{"compound": "Mg2CuF8", "space_group": "C2/m", "method": "SevenNet-0 (machine-learned potential)", "polycrystalline shear modulus in the Voigt-Reuss-Hill approximation [GPa]": 15.33, "Young's modulus (Voigt–Reuss–Hill average) [GPa]": 41.92, "Poisson's ratio (Voigt–Reuss–Hill average)": 0.367, "polycrystalline P-wave velocity [km/s]": 4.558, "aggregate shear-wave velocity VS [km/s]": 2.089, "ΘD (elastic) [K]": 311.9}
{"compound": "Ag2ZnSiSe2Te2", "space_group": "C2", "system": "+2% uniaxial strain along [100]", "method": "B3PW91", "theoretical smallest direct gap [eV]": 1.483}
{"compound": "ZnTiF6", "space_group": "Fm-3m", "system": "at 16 GPa", "method": "GW (G0W0 from r2SCAN)", "theoretical smallest direct gap [eV]": 8.457}
{"compound": "Al2SiO", "space_group": "I-42d", "method": "SevenNet-l3i5 (machine-learned potential)", "V/N [Å3/atom]": 14}
{"compound": "SnPtS2Te2", "space_group": "P2/m", "method": "DFT-LDA", "theoretical band gap Eg [eV]": 0.0}
{"compound": "C6H8Cl2N2Ni", "space_group": "P2/c", "system": "at 6 GPa", "method": "r2SCAN+rVV10", "lowest optical-branch frequency at the BZ center (negative for an imaginary mode) [1/cm]": -48.30}
{"compound": "Pt4Cu2InGa", "space_group": "I4/mmm", "method": "r²SCAN", "remark": "doubtful: two programs disagree under PBEsol", "index of refraction n for 193 nm light": 1.852}
{"compound": "Zn4Hg3Se3Te4", "space_group": "R3m", "method": "vdW-DF2", "remark": "doubtful: it includes the strain energy of another functional's geometry", "E_f [eV per atom]": -0.2}
{"compound": "CaNiF6", "space_group": "R-3", "method": "SCAN+rVV10", "theoretical smallest direct gap [eV]": 2.525}
{"compound": "RhNi2Cu2Al5", "space_group": "P4mm", "system": "+1% biaxial strain in the (001) plane", "method": "GGA-PBEsol", "V/N [Å3/atom]": 13}
{"compound": "Ca2PtAu", "space_group": "Amm2", "system": "+2.4% uniaxial strain along [100]", "method": "optB88-vdW", "V/N [Å3/atom]": 24}
{"compound": "MgTaAg6", "space_group": "P4/mmm", "method": "HSE", "V/N [Å3/atom]": 18}
{"compound": "Si13C", "space_group": "Imm2", "method": "r²SCAN", "distance from silicon to the furthest atom in its first coordination sphere [angstrom]": 2.376}
{"compound": "C12H8AgN5O3", "space_group": "C2", "method": "r2SCAN+D3(BJ)", "E_f [eV per atom]": 0.0}
{"compound": "CoF2", "space_group": "Pa-3", "system": "spins parallel", "experimental value": "CoF2 (rutile, P42/mnm): ordered moment 2.57 μB (powder, for Co, neutron diffraction)", "method": "r2SCAN-L", "N(E) within ~0.4 eV of EF [states/eV per atom]": 0.876, "spin polarisation near the Fermi level [%]": -99.90, "largest local magnetic moment (spin contribution) [μB]": 2.704}
{"compound": "SnMn2F6", "space_group": "P-31m", "method": "GGA-PBEsol", "magnetic moment [μ_B/atom]": 1.1}
{"compound": "TiGeO4", "space_group": "I-4", "system": "+1.5% biaxial strain in the (001) plane", "method": "r²SCAN", "theoretical smallest direct gap [eV]": 4.972}
{"compound": "Co2NiAl4", "space_group": "R-3m", "method": "HSE", "E_f [eV per atom]": -0.4}
{"compound": "YNbNi2Sn2", "space_group": "R3m", "method": "LAK", "hole conductivity effective mass (directional harmonic mean) [mₑ]": 0.792}
{"compound": "Mn2C", "space_group": "Pnnm", "method": "MS-PBEl", "remark": "doubtful", "V/N [Å3/atom]": 10}
{"compound": "α-Zn3P2", "space_group": "P42/nmc", "system": "at 5 GPa", "experimental value": "Zn3P2 (P42/nmc) at ambient pressure: volume 18.59 Å³/atom (diffraction)", "method": "r²SCAN", "V/N [Å3/atom]": 17}
{"compound": "C6H2B2F2Se4", "space_group": "P-1", "method": "rVV10", "E_f [eV per atom]": -0.4}
{"compound": "PbCdS2", "space_group": "P3m1", "system": "on the lattice of PbCdSe2", "method": "GLLB-SC", "remark": "doubtful: a control may not isolate what it is meant to, or may not be quite as described", "electron effective mass m* [mₑ]": 0.37}
{"compound": "Cs2RbCrF6", "space_group": "Fm-3m", "method": "MACE-MPA-0 (machine-learned potential)", "V/N [Å3/atom]": 21}